compound, symmetry, case, functional, remark, result, expt.
SnSrHf2O6, Amm2, -, PBE0@PBE, -, calculated E_gap 5.22 eV, -
CrWSe4, #187, -, rev-vdW-DF2, -, calculated direct band gap 0.438 eV, -
CoPtSi4, #166, under 16 GPa pressure, LAK, -, volume per atom 13.2 Å3/atom, -
ordered Mg0.25Hg0.25Zn0.5Te, #115, "-2.25% strain along the [100] axis, no transverse cell relaxation", DFT-PBEsol, -, hole effective mass mh* harmonically averaged over directions 0.164 m0, -
Co2RuV3Si3, #44, -, DFT (LDA), -, electronic density of states near the Fermi level (within about 0.2 eV) 0.525 states/eV per atom, -
Ga2BP3, #44, -, DFT (r2SCAN), -, formation energy -0.38 eV/atom, -
cubic trilithium bismuthide, #225, ε_biax = -1.2% in the (001) plane, PBE+D3(BJ), -, strain energy 0.818 meV atom⁻¹; mean in-plane stress (negative in compression) -0.511 GPa, -
RuLa2LiO6, #14, ε_biax = -0.75% in the (010) plane, DFT-PBE, -, lattice parameter a 5.522 angstrom; cell parameter along the b axis 5.838 angstrom; unit-cell parameter c 9.553 angstrom; density 6.356 g cm⁻³; mean nearest-neighbour (NN) spacing 2.069 angstrom; shortest Ru–neighbor distance in the first coordination shell 1.965 angstrom, "RuLa2LiO6 (P21/c): a = 5.556, b = 5.598 Å (powder, 300 K, neutron diffraction, on the paper's own axes)"
Al2YN3, #11, -, DFT (r2SCAN), -, "⟨dNN⟩ (Al site, 6-fold coordination) 2.137 angstrom", -
calcite-type gallium orthoborate, #167, -1.5% uniaxial strain parallel to [1-100], vdW-DF-cx, -, calculated E_gap 4.23 eV, -
ordered In0.5Ga0.25Al0.25As, #25, -, DFT (LDA), doubtful: it includes the strain energy of another functional's geometry, formation energy -0.26 eV/atom, -
Cu3TeS3Cl, #160, "(0001) biaxial strain, ε∥ = +1.6%, ε⊥ = 0", DFT-PBE, -, strain energy 3.509 meV atom⁻¹; mean in-plane stress (negative in compression) 1.824 GPa, -
Sn2Cu3Ni3, #160, under 20 GPa pressure, DFT (r2SCAN), -, electronic density of states near the Fermi level (within about 0.2 eV) 0.388 states/eV per atom, -
InB3N4, C2/m, -, r2SCAN+D3(BJ), -, "⟨dNN⟩ (In site, 3-fold coordination) 2.123 angstrom", -
AlGa3P4, P-43m, -2.4% biaxial strain in the (001) plane, DFT (r2SCAN), -, effective mass of electrons 0.32 m0, -
AlGa2As3, #44, "(001) biaxial strain, ε∥ = +1.6%, ε⊥ = 0", GFN1-xTB (tight binding), -, lowest q = 0 optical phonon frequency ν_opt (minus sign if imaginary) 63.74 cm⁻¹, -